Calculations on NbAgO$_{3}$ (R3c, #161) with DFT-HSE06 yield a computed direct gap E$_{g}$^dir of 3.56 eV and a computed band-gap energy (incl. SOC) of 3.40 eV. Measurements on NbAgO3 (Pbcm) find an optical gap of 2.8 eV (roughly, at an unstated temperature, by optical absorption, on a polycrystal). Measurements on NbAgO3 (perovskite) find a band gap of 2.7 eV (approximate value).